Computed values

| formula | symmetry | case | experimental value | method | remark | result |
|---|---|---|---|---|---|---|
| Pb2FeNbO6 | Pmm2 | spins alternating (010) planes | - | PBEsol | doubtful | energy difference E − E(FM start) 83.95 meV per Fe atom |
| Zr5AsPTe4 | R3m | -1% biaxial strain in the (0001) plane | - | optB88-vdW | - | density of states within about 0.4 eV of the Fermi energy 0.314 states/eV per atom |
| Sr2CdWO6 | Fm-3m | on the lattice of Sr2MgWO6 | - | PBEsol | doubtful | orientationally averaged effective hole mass (harmonic average) 0.548 m0 |
| IrCu3 intermetallic | Cmmm, orthorhombic | - | - | PET-OMat-S (machine-learned potential) | without LO-TO splitting | highest Γ-point phonon frequency 244 cm-1 |
| pyrophanite (MnTiO3) | R-3 | - | volume 10.89 Å³/atom (diffraction) | PET-OMat-S (machine-learned potential) | - | cell volume per atom 11.3 Å3/atom |
| MoP | P-6m2 | -1.5% biaxial strain in the (0001) plane | - | PBEsol | - | ε_⊥ (normal to the (0001) plane) 0.980 % |
| CrB-type HfAl | Cmcm, orthorhombic | pressure: 15 GPa | - | PBE | - | cell volume per atom 17.2 Å3/atom |
| titanium molybdenum carbide TiMoC | I-4m2, tetragonal | biaxially strained by +0.5% in the (001) plane | - | PBE | - | cell volume per atom 13.1 Å3/atom |
| zinc selenide ZnSe | P3m1, trigonal | constrained to the ZnS lattice | - | r2SCAN | - | average nearest-neighbor distance 2.333 Å; mean Se-site bond distance (CN = 4) 2.333 Å |
| indium antimonide InSb | - | two-dimensional crystal | - | PBE+D3(BJ) | - | E_vac − E_F 4.65 eV |
| Fe6PtPd intermetallic | P4/mmm, tetragonal | +3.6% shear deformation between [100] and [001] | - | PBEsol | - | density of states within about 0.2 eV of the Fermi energy 1.131 states/eV per atom; spin polarization near the Fermi level -52.59 %; maximum local spin moment 2.668 Bohr magnetons; strain energy 4.337 meV atom⁻¹; τ 3.175 GPa |
| Pt5S7Se3 | P3m1, trigonal | P3m1-type order, 30% pairs of dissimilar atoms | - | LDA | doubtful: it includes the strain energy of another functional's geometry | ΔE relative to the P3m1 ordered structure (20% unlike pairs) -1.328 meV atom⁻¹ |
| Sc2YGaN4 | Pmmm | - | - | r2SCAN | without LO-TO splitting | highest Γ-point phonon frequency 624 cm-1 |
| KCoNiIn9 intermetallic | P-6m2, hexagonal | biaxially strained by +1.2% in the (10-10) plane | - | PBE | - | cell volume per atom 25.0 Å3/atom |
| strontium mercury fluoride SrHgF3 | R3c, rhombohedral | - | - | PBEsol | - | E_form -2.55 eV atom⁻¹ |
| Lu4NiCd intermetallic | F-43m, cubic | - | - | PBE | - | E_form -0.33 eV atom⁻¹ |